{"compound": "Ag1 As2 Cu1 Sr2", "space_group": "P-6m2, No. 187", "method": "HSE06", "calculated smallest direct gap [eV]": 0.536, "direction-averaged hole mass m_h (harmonic mean) [m_e]": 0.092}
{"compound": "Bi2 Ge2 S5", "space_group": "P-3m1, No. 164", "method": "rVV10", "calculated smallest direct gap [eV]": 0.648}
{"compound": "Cu1 Mn2 Pd3", "space_group": "P4/mmm, No. 123", "method": "BEEF-vdW", "formation enthalpy [eV per atom]": -0.27}
{"compound": "Al1 Mo2 Rh1", "space_group": "Cmmm, No. 65", "method": "SCAN", "cell volume per atom [Å³/atom]": 14.6}
{"compound": "Ag1 Au1 La1 Mg1", "space_group": "R3m, No. 160", "method": "r2SCAN", "cell volume per atom [Å³/atom]": 23.7}
{"compound": "Hf1 Mg1 O3", "space_group": "R32, No. 155", "method": "PET-OMAD-S (machine-learned potential)", "bulk modulus B [GPa]": 161}
{"compound": "MnCo2Al", "space_group": "Fm-3m", "method": "LDA", "magnetic moment [μB/atom]": 1.00, "experimental value": "net moment = 1 μB/atom (at 4.2 K, by magnetometry, on a polycrystal)"}
{"compound": "HfTaVSi6", "space_group": "P2", "method": "BEEF-vdW", "cell volume per atom [Å³/atom]": 14.5}
{"compound": "B2 P1 Se1 Ti4", "space_group": "P-6m2, No. 187", "method": "MACE-MPA-0 (machine-learned potential)", "Hill shear modulus [GPa]": 88.29, "aggregate Young's modulus Y (VRH) [GPa]": 219.1, "c11 [GPa]": 226.4, "c12 [GPa]": 66.25, "c13 [GPa]": 110.4, "c33 [GPa]": 255.9}
{"compound": "CoB", "space_group": "Pnma", "system": "+1.5% biaxial strain in the (010) plane", "method": "HSE06", "lowest zone-centre optic mode frequency (negative when imaginary) [1/cm]": 179.8}
{"compound": "Ge3 O8 Sn1", "space_group": "P2/m, No. 10", "method": "PET-MAD-S 1.6 (machine-learned potential)", "cell volume per atom [Å³/atom]": 10.0}
{"compound": "Al1 Ga1 In2 Sb4", "space_group": "Cm, No. 8", "method": "MVS", "calculated band gap [eV]": 1.26}
{"compound": "Ir1 Ru1", "space_group": "R-3m, No. 166", "method": "r2SCAN", "resistivity ρ at 300 K [micro-ohm cm]": 6.6}
{"compound": "Li1 Na1 S1 Se1 Zn1", "space_group": "Cm, No. 8", "method": "LDA+U", "enthalpy of mixing ΔH_mix from the P3m1 end members NaLiZnSe2 and NaLiZnS2 [meV atom⁻¹]": 5.986}
{"compound": "CaCdSi", "space_group": "P4/nmm", "method": "PET-OMAD-S (machine-learned potential)", "Hill shear modulus [GPa]": 34.59, "aggregate Young's modulus Y (VRH) [GPa]": 85.95, "c11 [GPa]": 104.0, "c12 [GPa]": 21.05, "c13 [GPa]": 37.26, "c33 [GPa]": 102.6}
{"compound": "Al2 Cu1 Ni1 Pt2 Ti2", "space_group": "P-4m2, No. 115", "method": "HSE06", "cell volume per atom [Å³/atom]": 14.1}
{"compound": "WRu2Ni", "space_group": "P4/mmm", "system": "-1% uniaxial strain along [001]", "method": "r2SCAN", "cell volume per atom [Å³/atom]": 13.3}
{"compound": "Hf5 S6 Ti1", "space_group": "P-62m, No. 189", "system": "(0001) biaxial strain, ε = +2%", "method": "PET-OMAD-S (machine-learned potential)", "lowest zone-centre optic mode frequency (negative when imaginary) [1/cm]": 112.9}
{"compound": "Al2 B1 Ga1 N4", "space_group": "I-42m, No. 121", "system": "(001) biaxial strain, ε = -3%", "method": "vdW-DF2", "cell volume per atom [Å³/atom]": 9.6}
{"compound": "Mg4Mn4Sn3Ge", "space_group": "I4mm", "method": "PET-OMat-S (machine-learned potential)", "formation enthalpy [eV per atom]": -0.06}
{"compound": "Ag2 Se3 Si1", "space_group": "Cmc2_1, No. 36", "method": "PBEsol", "formation enthalpy [eV per atom]": -0.22}
{"compound": "Al2 La1 Mg1 Pt2", "space_group": "P-3m1, No. 164", "method": "SevenNet-l3i5 (machine-learned potential)", "lowest zone-centre optic mode frequency (negative when imaginary) [1/cm]": 60.58}
{"compound": "AsTeCl", "space_group": "C2/m", "method": "AFQMC", "cohesive energy [eV per atom]": 2.550}
{"compound": "B2 P1 Sb1", "space_group": "R3m, No. 160", "system": "+0.5% strain applied along the [0001] axis", "method": "r2SCAN", "remark": "without LO-TO splitting", "highest Γ-point phonon frequency [1/cm]": 778}
{"compound": "Al1 Nb2 Ru3", "space_group": "Cmmm, No. 65", "method": "optB88-vdW", "cell volume per atom [Å³/atom]": 15.3}
{"compound": "MnP-type WP", "space_group": "Pnma", "method": "LDA", "DOS near E_F (about ±0.2 eV) [states/eV per atom]": 0.398}
{"compound": "1T-WS2", "space_group": "P-3m1, No. 164", "method": "optB88-vdW", "DOS near E_F (about ±0.4 eV) [states/eV per atom]": 0.427}
{"compound": "Nb1 Ti3", "space_group": "Amm2, No. 38", "method": "WC", "remark": "doubtful: it includes the strain energy of another functional's geometry", "formation enthalpy [eV per atom]": 0.05}
{"compound": "Sb4Se3", "space_group": "Pnma", "method": "LDA", "electron effective mass [m_e]": 0.17}
{"compound": "scheelite SrWO4", "method": "PBEsol", "lowest zone-centre optic mode frequency (negative when imaginary) [1/cm]": 68.78, "mean κ_lat (T = 300 K) [W m⁻¹ K⁻¹]": 2.498, "phonon thermal conductivity perpendicular to the c-axis at 300 K [W m⁻¹ K⁻¹]": 2.574, "lattice thermal conductivity κ_L along c at 300 K [W m⁻¹ K⁻¹]": 2.345, "directionally averaged lattice thermal conductivity at 300 K without isotope scattering [W m⁻¹ K⁻¹]": 2.507, "experimental value": "thermal conductivity = 3 W/(m K) (single crystal, 298 K), thermal conductivity = 3.133 W/(m K) (in the basal plane, 303.15 K, laser flash diffusivity with DSC specific heat), thermal conductivity = 2.948 W/(m K) (along c, 303.15 K, laser flash diffusivity with DSC specific heat)"}
{"compound": "Ag2Ga2S3Te", "space_group": "C2", "system": "-1.5% biaxial strain in the (010) plane", "method": "PBEsol", "strain-induced change in total energy [meV atom⁻¹]": 2.123, "mean in-plane normal stress in the tension-positive convention [GPa]": -0.995}
{"compound": "Co1 Pd1 Ti4", "space_group": "P4/mmm, No. 123", "method": "OFR2", "cell volume per atom [Å³/atom]": 14.8}